First-principles data

When BGGS (space group P1) is calculated with HSEsol, the theoretical band-gap energy is 3.67 eV. When BaGa2GeS6 (R3) is measured, the band gap is 3.37 eV. We ran DFT-r2SCAN on NaTiH4 (space group P4/nbm) and found that its atomic volume is 9.4 A^3/atom. When CsRbPb2I6 (space group Fm-3m) is calculated with r2SCAN+rVV10, the formation energy is -1.09 eV atom⁻¹. We ran DFT-r2SCAN on Cu4S3 (space group R-3m) and found that its ρ is 5.01 g/cm3, its E_compound − E_competing phases is 71 meV/atom, its cohesive energy per atom is 3.69 eV atom⁻¹ and its total density of states (TDOS) at EF is 0.64 per eV per atom.